DFT results

CdBe2S2Se (No. 21)
functional: PET-OMat-S+D3(BJ) (machine-learned potential)
atomic volume: 16.6 Å^3/atom

Ti3WAl2 (P-3m1)
functional: DFT-LDA
atomic volume: 15.2 Å^3/atom

TaTiNb4Si4 (P4/m), -0.5% biaxial strain in the (001) plane
functional: HSE03
atomic volume: 15.4 Å^3/atom

Mn3ZnO4 (P-43m)
functional: HISS
remark: not the ground state
atomic volume: 13.1 Å^3/atom

NaLi3Be2Te3S (No. 8)
functional: DFT (r2SCAN)
atomic volume: 21.5 Å^3/atom

BaLaNi2Ru2Ge4 (C222)
functional: DFT (r2SCAN)
atomic volume: 19.3 Å^3/atom

InAl3N3P (No. 38)
functional: DFT (r2SCAN)
atomic volume: 13.8 Å^3/atom

CsCdP (No. 129)
functional: PET-MAD-S 1.6 (machine-learned potential)
atomic volume: 29.7 Å^3/atom

Fr2MoOI5 (I4mm), -3% uniaxial strain along [110]
functional: DFT (r2SCAN)
remark: not the ground state
atomic volume: 43.9 Å^3/atom

Ag3BiSe4 (No. 12)
functional: DFT (r2SCAN)
atomic volume: 23.3 Å^3/atom

CaLaIrRuSn2 (No. 25)
functional: DFT (PBEsol)
atomic volume: 23.6 Å^3/atom

CuHg2AlSe2S2 (No. 42)
functional: PET-OMAD-S (machine-learned potential)
atomic volume: 23.0 Å^3/atom

tetragonal BaPbO3 (I4/mcm), -2% biaxial strain in the (100) plane
functional: MACE-MPA-0 (machine-learned potential)
atomic volume: 16.0 Å^3/atom
expt.: unstrained BaPbO3 (C2/m): volume = 15.47 Å³/atom (diffraction)

CsK4ClI4 (No. 71)
functional: MACE-MPA-0 (machine-learned potential)
atomic volume: 45.6 Å^3/atom

Pt (Fm-3m), +2.25% biaxial strain in the (111) plane
functional: optB86b-vdW
atomic volume: 15.7 Å^3/atom
expt.: unstrained Pt (Fm-3m): volume = 15.08 Å³/atom (diffraction)

PbSi6C2Ge5 (No. 160)
functional: DFT (r2SCAN)
atomic volume: 19.3 Å^3/atom

Sn6SiGe5 (No. 8)
functional: MACE-MPA-0 (machine-learned potential)
atomic volume: 28.6 Å^3/atom

CoZn (No. 221)
functional: LAK
atomic volume: 12.6 Å^3/atom

Ta3Cr (P4/mmm), -1% biaxial strain in the (100) plane
functional: hybrid DFT (HSE06)
atomic volume: 16.3 Å^3/atom

Ag2ZnGeS3Te (No. 8)
functional: hybrid DFT (HSE06)
atomic volume: 23.7 Å^3/atom

MgLa2SnO6 (No. 148), [0001] axis strained uniaxially by +2.4%
functional: r²SCAN+D3(BJ)-ATM
atomic volume: 13.0 Å^3/atom

Sc4P3Se (Pm-3m)
functional: hybrid DFT (HSE06)
atomic volume: 18.9 Å^3/atom

KLiBe2As2 (No. 164)
functional: PET-MAD-S 1.6 (machine-learned potential)
atomic volume: 19.1 Å^3/atom

Sc2CuAgSn2S6 (Cm), +1% uniaxial strain along [100]
functional: PET-OMAD-S (machine-learned potential)
atomic volume: 20.4 Å^3/atom